PdGeAs (F-43m) by LDA (remark: without LO-TO splitting) => highest zone-center phonon 172 cm⁻¹
Pb2ZrSnO6 (I4mm) by MACE-MPA-0 (machine-learned potential) (remark: without LO-TO splitting) => highest zone-center phonon 727 cm⁻¹
spinel cadmium indate (Fd-3m) by GGA-PBEsol (remark: without LO-TO splitting) => highest zone-center phonon 581 cm⁻¹
AlB2-type titanium diboride (P6/mmm), pressurized to 12 GPa by CHGNet 0.3.0 (machine-learned potential) (remark: without LO-TO splitting) => highest zone-center phonon 636 cm⁻¹
zinc-blende niobium mononitride by SevenNet-0 (machine-learned potential) (remark: without LO-TO splitting) => highest zone-center phonon 216 cm⁻¹
2H-Si0.5Ge0.5 by WC (remark: without LO-TO splitting) => highest zone-center phonon 407 cm⁻¹; vs observed: Si0.5Ge0.5 (diamond-type random alloy, Fd-3m): highest zone-centre phonon = 490 cm⁻¹ (film, 300 K, Raman scattering)
Ba2ZrTiO6 (P4mm), +2% axial strain along [100] at fixed cross-section by LDA (remark: without LO-TO splitting) => highest zone-center phonon 743 cm⁻¹
CsInHf2O6 (P4/mmm) by GGA-PBE (remark: without LO-TO splitting) => highest zone-center phonon 837 cm⁻¹
titanium orthosilicate (Cmmm), (001) biaxial strain, ε = +1.5% by PET-MAD-S 1.6 (machine-learned potential) (remark: without LO-TO splitting) => highest zone-center phonon 838 cm⁻¹
BaAlSiH (P3m1), (0001) biaxial strain, ε = -2.4% by SCAN (remark: without LO-TO splitting) => highest zone-center phonon 1287 cm⁻¹
PbCdI4 (R-3m) by PBE+D3(BJ) (remark: without LO-TO splitting) => highest zone-center phonon 136 cm⁻¹
CuAu-ordered In0.5Ga0.5Sb (P-4m2), -2.4% strain applied along the [100] axis by GGA-PBE (remark: without LO-TO splitting) => highest zone-center phonon 203 cm⁻¹
ordered W0.5Mo0.5Se2 (P-6m2) by optB88-vdW (remark: without LO-TO splitting) => highest zone-center phonon 334 cm⁻¹
InGa2As3 (Imm2), -0.5% biaxial strain in the (010) plane by GFN1-xTB (tight binding) (remark: without LO-TO splitting) => highest zone-center phonon 255 cm⁻¹
hexagonal-diamond germanium (P63/mmc) by GGA-PBEsol (remark: without LO-TO splitting) => highest zone-center phonon 286 cm⁻¹; vs observed: highest zone-centre phonon = 299 cm⁻¹ (4-layer polytype, powder, Raman)
Ba2Hf2N3F3 (P-4m2) by PET-MAD-S 1.6+D3(BJ) (machine-learned potential) (remark: without LO-TO splitting) => highest zone-center phonon 860 cm⁻¹
ordered Ga0.2Al0.8N (R3m) by PET-OMat-S (machine-learned potential) (remark: without LO-TO splitting) => highest zone-center phonon 820 cm⁻¹
Al4TeSe2S, two-dimensional structure, ε_biax = +3% in plane by CHGNet 0.3.0+D3(BJ) (machine-learned potential) (remark: without LO-TO splitting) => highest zone-center phonon 385 cm⁻¹
ordered Rb0.5Na0.5F (R-3m) by GGA-PBE (remark: without LO-TO splitting) => highest zone-center phonon 267 cm⁻¹
ZrWN2 (P-3m1) by SevenNet-l3i5 (machine-learned potential) (remark: without LO-TO splitting) => highest zone-center phonon 529 cm⁻¹
lanthanum yttrium oxide (P3m1), (10-10) biaxial strain, ε = -1% by GGA-PBEsol (remark: without LO-TO splitting) => highest zone-center phonon 497 cm⁻¹
Sc2AlN3 (P-3m1), +0.8% uniaxial strain along [0001] by GGA-PBEsol (remark: without LO-TO splitting) => highest zone-center phonon 694 cm⁻¹
Ga2AlSb3 (Imm2), at 6 GPa by PET-MAD-S 1.6+D3(BJ) (machine-learned potential) (remark: without LO-TO splitting) => highest zone-center phonon 360 cm⁻¹
Cs3HI2 (P4/mmm) by PET-OMat-S+D3(BJ) (machine-learned potential) (remark: without LO-TO splitting) => highest zone-center phonon 494 cm⁻¹
Fe3PtNi3 (R3m) by PET-OMat-S (machine-learned potential) (remark: without LO-TO splitting) => highest zone-center phonon 303 cm⁻¹
B2NP (R3m) by MACE-MPA-0 (machine-learned potential) (remark: without LO-TO splitting) => highest zone-center phonon 767 cm⁻¹
CuAsPCl (P3m1), on the lattice of CuSbPCl by LDA (remark: without LO-TO splitting) => highest zone-center phonon 330 cm⁻¹
GeSi2 (I-4m2), +1% biaxial strain in the (001) plane, other dimensions held by LDA (remark: without LO-TO splitting) => highest zone-center phonon 470 cm⁻¹
Y4Bi3Sb (Pm-3m), +4.5% shear deformation between [110] and [001] by optB88-vdW (remark: without LO-TO splitting) => highest zone-center phonon 154 cm⁻¹
lithium arsenide (Fm-3m) by GGA-PBEsol (remark: without LO-TO splitting) => highest zone-center phonon 384 cm⁻¹
SrAg2Si2 (I4/mmm), biaxially strained by +2% in the (001) plane, cell otherwise fixed by GGA-PBEsol (remark: without LO-TO splitting) => highest zone-center phonon 375 cm⁻¹
Mg2PCl (P-6m2) by PET-MAD-S 1.6 (machine-learned potential) (remark: without LO-TO splitting) => highest zone-center phonon 348 cm⁻¹